Calculated properties

When Li2TaNbO6 (space group P4/m) is calculated with GW (G₀W₀@PBE), the calculated energy gap is 3.1 eV. We ran PBE+U on CrNbF6 (space group I4/mmm) (+4.5% biaxial strain parallel to (001), zero out-of-plane strain) (remark: doubtful: the gap is so narrow that the bands may be crossed or inverted) and found that its calculated energy gap is 0.1 eV. When Mn6IrNiN2 (space group Fm-3m) is calculated with PBE, the calculated energy gap is 0.0 eV. We ran PBE on InGaAl2AsSb3 (space group Pm) (remark: doubtful: the gap is so narrow that the bands may be crossed or inverted) and found that its calculated energy gap is 0.0 eV. When SnSi3C4 (space group P3m1) ((0001) biaxial strain, ε = +2.25%) is calculated with HSE06@PBE, the calculated energy gap is 2.2 eV. We ran PBE+rVV10L on HfZrCrN3 (space group Imm2) (at 6 GPa) (remark: doubtful) and found that its calculated energy gap is 0.0 eV. We ran HSEsol on Mo4AlS8 (space group F-43m) and found that its calculated energy gap is 0.0 eV. We ran HSE06@PBE on W3MoS8 (space group Pmm2) ((010) biaxial strain, ε = -0.5%) and found that its calculated energy gap is 1.3 eV. When Mo0.25W0.75S2 (alloy, P63/mmc) is measured, the band gap is 2.27 eV (1 layer, 300 K, scanning tunnelling spectroscopy). We ran PBE on an isolated sheet of MoW3Se6Te2 (in-plane uniaxial ε = -1%, ⊥ shortest lattice translation) and found that its calculated energy gap is 1.4 eV. When cassiterite (SnO2) (shear strain of +3.6% between the [001] and [100] directions) is calculated with GW (G₀W₀@PBE), the calculated energy gap is 2.3 eV. In the lab, SnO2 (P42/mnm) shows a band gap of 3.5 eV (n-type electrode). When an isolated sheet of CoMoS2Se2 (in-plane uniaxial ε = +3%, ⊥ shortest lattice translation) is calculated with PBE, the calculated energy gap is 0.0 eV. We ran B3LYP on CuFeC2O6 (space group R-3) and found that its calculated energy gap is 0.9 eV. We ran PBE0@PBE on CdZn3Se4 (space group Pm) and found that its calculated energy gap is 2.8 eV. Experiment gives CdZn3Se4 (alloy, F-43m) a band gap of 2.46 eV (film, 15 K, photoluminescence). When cubic BaTiO3 (space group Pm-3m) (+1.8% shear strain between [001] and [110]) is calculated with HSE06, the calculated energy gap is 3.1 eV. Experimentally, unstrained BaTiO3 (Pm-3m) has a band gap of 3.41 eV (thermal gap from high-temperature equilibrium conductivity (above 600 C), conductivity minimum vs PO2). When Ga2PI (space group R3m) is calculated with PBE0@PBE, the calculated energy gap is 1.5 eV. When SiO2 (space group Ima2) (at 8 gigapascals) is calculated with mBJ, the calculated energy gap is 8.5 eV. In the lab, SiO2 (amorphous) at ambient pressure shows a band gap of 8.9 eV (approximate).